Calculated properties

cubic HfO2 (Fm-3m); DFT-LDA (remark: doubtful: it includes the strain energy of another functional's geometry); formation enthalpy: -3.85 eV per atom [experimental value: HfO2 (monoclinic, P21/c): formation enthalpy = -3.9547 eV/atom (298 K)]
Rb<sub>2</sub>KAg<sub>3</sub>Sb<sub>2</sub> (R-3m), under biaxial strain of +2% in the (10-10) plane; evGW@r²SCAN; theoretical bandgap: 2.13 eV
La5Ga3 (P63/mcm); PET-OMAD-S (machine-learned potential); wavenumber of the lowest-lying optical phonon at the Brillouin zone centre (negative if imaginary): -77.45 cm^-1
PdPtNi6 (P-6m2), spins alternating (0001) planes; PBEsol+SOC; electronic DOS in a window of about ±0.2 eV centered on the Fermi energy: 2.854 states/eV per atom; largest local spin magnetic moment μ<sub>spin</sub>: 0.101 μB; largest absolute orbital contribution to an atom's magnetic moment: 0.009 μB; total energy relative to the FM-initialised calculation: 43.89 meV per Ni atom
AgC2N3 (Pnma), at 2 GPa; HSE06 hybrid DFT; theoretical min. direct gap: 5.204 eV
D1a WNi<sub>4</sub>; PET-OMAD-S (machine-learned potential); average volume per atom: 11.3 A^3/atom [experimental value: volume = 11.67 Å³/atom (diffraction)]
beta-Ga2Se3 (Cc), +1% uniaxial strain along [001]; r2SCAN meta-GGA; longest Se–neighbour distance in the first coordination sphere: 2.470 Å; mean transverse strain ε<sub>trans</sub>: -0.236 %
HfFe4Zr (F-43m), on the lattice of HfFe4Pd; r2SCAN meta-GGA; electronic DOS in a window of about ±0.2 eV centered on the Fermi energy: 0.527 states/eV per atom; spin polarisation near the Fermi level: 5.50 %; polycrystalline shear modulus in the Voigt-Reuss-Hill approximation: 104.2 GPa; VRH Young's modulus: 264.7 GPa; elastic modulus C<sub>11</sub>: 304.8 GPa; elastic modulus C<sub>12</sub>: 134.7 GPa